Calculations on Ta2VO6 (space group P42/mnm) with r²SCAN+DMFT at 600 K with no U on the anions yield a DMFT absorption onset (α = 5 μm⁻¹) in the insulating state of 2.4 eV, a fraction of incident solar energy absorbed by the 200 nm insulating layer in DMFT of 23 %, an absorption coefficient at a wavelength of 633 nm from dynamical mean-field theory of 0.0 per μm, a DMFT-calculated reflectivity R at λ = 633 nm of 18 % and a paramagnetic band gap in the DMFT optical calculation of 2.0 eV.

Calculations on Na2FeAlSi4O12 (space group C2) with PBEsol+DMFT at 600 K with no U on the anions yield a DMFT absorption onset (α = 5 μm⁻¹) in the insulating state of 5.5 eV, an absorption coefficient at a wavelength of 633 nm from dynamical mean-field theory of 0.0 per μm, a DMFT-calculated reflectivity R at λ = 633 nm of 7 %, a paramagnetic band gap in the DMFT optical calculation of 4.1 eV and a fraction of incident solar energy absorbed by the 200 nm insulating layer in DMFT of 0.00 %.

Calculations on MnAlSiO5 (space group Pnnm) with PBEsol+DMFT at 600 K with no U on the anions yield a DMFT absorption onset (α = 5 μm⁻¹) in the insulating state of 4.6 eV, an absorption coefficient at a wavelength of 633 nm from dynamical mean-field theory of 0.0 per μm, a DMFT-calculated reflectivity R at λ = 633 nm of 9 %, a paramagnetic band gap in the DMFT optical calculation of 2.3 eV and a fraction of incident solar energy absorbed by the 200 nm insulating layer in DMFT of 11 %.

With PBEsol+DMFT at 600 K with no U on the anions, we obtain for MnPtTeO6 (space group P-31c) a DMFT absorption onset (α = 5 μm⁻¹) in the insulating state of 2.3 eV, an absorption coefficient at a wavelength of 633 nm from dynamical mean-field theory of 0.7 per μm, a DMFT-calculated reflectivity R at λ = 633 nm of 23 %, a paramagnetic band gap in the DMFT optical calculation of 1.9 eV and a DMFT solar absorptance of a 200 nm film of 28.5 %.

With PBEsol+DMFT at 600 K with no U on the anions, we obtain for CoMnO3 (space group R-3) a DMFT absorption onset (α = 5 μm⁻¹) in the insulating state of 1.7 eV, an absorption coefficient at a wavelength of 5000 nm from dynamical mean-field theory of 0.0 per μm, a DMFT-calculated reflectivity R at λ = 5000 nm of 21 %, a band gap in the paramagnetic state (DMFT optics) of 1.6 eV and a fraction of incident solar energy absorbed by the 200 nm insulating layer in DMFT of 50 %.

With r²SCAN+DMFT at 600 K with no U on the anions, we obtain for Ni3V2O8 (space group Cmce) a DMFT absorption onset (α = 5 μm⁻¹) in the insulating state of 2.9 eV, a fraction of incident solar energy absorbed by the 200 nm insulating layer in DMFT of 10 %, an absorption coefficient at a wavelength of 5000 nm from dynamical mean-field theory of 0.0 per μm, a DMFT-calculated reflectivity R at λ = 5000 nm of 15 % and a band gap in the paramagnetic state (DMFT optics) of 2.6 eV. Experiment gives it a band gap of 2.29 eV (Kagome staircase, single crystal, 300 K, optical absorption).